DFT results

r²SCAN+SOC gives an In-for-Au substitution in AuPtCa2 (P4/mmm, tetragonal) (sublattice concentration 1/8) a density of states within about 0.4 eV of the Fermi level of 0.434 states/eV per atom.
LDA gives VHfO4 (Pmmm, orthorhombic) a density of states within about 0.4 eV of the Fermi level of 0.423 states/eV per atom, a spin polarisation near the Fermi level of 96.24 % and a largest spin moment on one atom of 1.052 μB.
r²SCAN predicts that a Sn-for-Al substitution (14-fold site) in Al3Co4Ti2 (P-3m1, trigonal) (sublattice concentration 1/12) has a density of states within about 0.4 eV of the Fermi level of 0.415 states/eV per atom, a spin polarisation near the Fermi level of 29.04 %, a net spin moment of the cell of 16.49 μB and a largest spin moment on one atom of 1.357 μB.
r²SCAN+SOC gives Zn substituting for Al (site 2 of 4) in TiWPt2Al4 (Pmm2) (1 in 16) a density of states within about 0.4 eV of the Fermi level of 0.503 states/eV per atom.
LAK predicts that a C-for-N substitution (next to 1 Hf and 5 Zr) in Zr3HfN4 (C2/m, monoclinic) (25% C doping) has a density of states within about 0.4 eV of the Fermi level of 0.273 states/eV per atom.
r²SCAN predicts that NiMn2Ge (P4/mmm, tetragonal) has a density of states within about 0.4 eV of the Fermi level of 0.615 states/eV per atom, a spin polarisation near the Fermi level of -18.80 % and a largest spin moment on one atom of 3.755 μB.
r²SCAN-L predicts that In3CuPd2 (P4/mmm, tetragonal) has a density of states within about 0.4 eV of the Fermi level of 0.299 states/eV per atom.
r²SCAN+D3(BJ)-ATM predicts that VW3S4Se4 (P3m1, trigonal) has a density of states within about 0.4 eV of the Fermi level of 0.107 states/eV per atom, a spin polarisation near the Fermi level of -40.03 % and a largest spin moment on one atom of 0.973 μB.
r²SCAN+rVV10 predicts that the (010) surface of orthorhombic NiGe (Pnma) (3.4 Å film) has a density of states within about 0.4 eV of the Fermi level of 0.683 states/eV per atom.
r²SCAN+SOC gives a neutral Pt-site vacancy (5-fold site) in Pt3TaCa2Ge4 (P-4m2, tetragonal) (30-atom host supercell) a density of states within about 0.4 eV of the Fermi level of 0.387 states/eV per atom.
mBEEF gives Bi substituting for Pt in L12 PtNi3 (Pm-3m) (1 in 8) a density of states within about 0.4 eV of the Fermi level of 0.741 states/eV per atom, a spin polarisation near the Fermi level of -60.46 % and a largest spin moment on one atom of 0.945 μB.
SOGGA predicts that CuNiWTi (P4mm, tetragonal) (remark: doubtful: the average over energy may be far from the value at the Fermi level itself, and can even change the other way) has a density of states within about 0.4 eV of the Fermi level of 0.930 states/eV per atom.
PBEsol predicts that a neutral native Zn interstitial in ZnAu8Hf2 (C2/m, monoclinic) (33-atom host supercell) has a density of states within about 0.4 eV of the Fermi level of 0.342 states/eV per atom.
r²SCAN+SOC predicts that a La-for-Y substitution in Rh3Y2Ge (R-3m, rhombohedral) (sublattice concentration 1/8) has a density of states within about 0.4 eV of the Fermi level of 0.499 states/eV per atom.
HSE06 gives NiRu3 (P-6m2, hexagonal) a density of states within about 0.4 eV of the Fermi level of 0.675 states/eV per atom.
HSE06 gives a Ta-for-W substitution (next to 9 Al and 3 Cu) in Al8CuAgW2 (P312, trigonal) (sublattice concentration 1/6) a density of states within about 0.4 eV of the Fermi level of 0.364 states/eV per atom.
r²SCAN gives S substituting for B in BaIrRhB2 (I-4m2) (1 in 10) a density of states within about 0.4 eV of the Fermi level of 0.296 states/eV per atom.
r²SCAN predicts that a Cu-for-Zn substitution (next to 4 Ca and 4 Sr) in Zn2Ca3Sr (P4mm, tetragonal) (sublattice concentration 1/8) has a density of states within about 0.4 eV of the Fermi level of 0.792 states/eV per atom.
r²SCAN gives LuZn12 (C2/m) a density of states within about 0.4 eV of the Fermi level of 0.203 states/eV per atom.
HSE06 predicts that Pt2LaMgCa (F222, orthorhombic) has a density of states within about 0.4 eV of the Fermi level of 0.438 states/eV per atom.
PBEsol predicts that a Co-for-Rh substitution in NiPd6Rh (P4/mmm, tetragonal) (sublattice concentration 1/4) has a density of states within about 0.4 eV of the Fermi level of 1.586 states/eV per atom, a spin polarisation near the Fermi level of -28.19 %, a net spin moment of the cell of 14.68 μB and a largest spin moment on one atom of 2.162 μB.
PBEsol gives a Pt-for-Mo substitution in MoP2 (Cmc21, orthorhombic) (sublattice concentration 1/12) a density of states within about 0.4 eV of the Fermi level of 0.232 states/eV per atom.
HSE06 gives a neutral Al-site vacancy in Al2Au4YMg (R-3m, rhombohedral) (32-atom host supercell) a density of states within about 0.4 eV of the Fermi level of 0.297 states/eV per atom.
rev-vdW-DF2 predicts that Ge substituting for Nb in 2H-NbS2 (P63/mmc) (1 in 8) (remark: doubtful: the cells may differ in a second way, such as a distortion that only some of them made, so their differences needn't come from the stated change) has a density of states within about 0.4 eV of the Fermi level of 0.633 states/eV per atom.
PBEsol predicts that Al2NiCu3Ti2 (Pn-3m, cubic) has a density of states within about 0.4 eV of the Fermi level of 0.437 states/eV per atom.
PBEsol predicts that neutral Cu on the Ta site (next to 8 Al and 4 Cu) in Al5CuTa2 (P4/mmm, tetragonal) (32-atom host supercell) has a density of states within about 0.4 eV of the Fermi level of 0.410 states/eV per atom.
SCAN+rVV10 predicts that AlCu3 (Pmmn, orthorhombic) has a density of states within about 0.4 eV of the Fermi level of 0.287 states/eV per atom.
HSE06 predicts that Sn6Ge5Si (P3m1) has a density of states within about 0.4 eV of the Fermi level of 0.110 states/eV per atom.
optB88-vdW predicts that a S-for-P substitution in SrGe2P2 (R-3m, rhombohedral) (sublattice concentration 1/14) has a density of states within about 0.4 eV of the Fermi level of 0.198 states/eV per atom.
rVV10 predicts that VMo3Se8 (Imm2, orthorhombic) has a density of states within about 0.4 eV of the Fermi level of 0.385 states/eV per atom.
AM05 gives a Ga-for-In substitution (next to 8 In and 4 Sn) in Sn4In3 (I4/mmm, tetragonal) (sublattice concentration 1/15) a density of states within about 0.4 eV of the Fermi level of 0.489 states/eV per atom.
LDA gives ZnV2O4 (I41/amd) a density of states within about 0.4 eV of the Fermi level of 0.636 states/eV per atom and a largest spin moment on one atom of 1.697 μB. When it is measured, the ordered moment is 0.65 μB (for V, 1.8 K, neutron powder diffraction).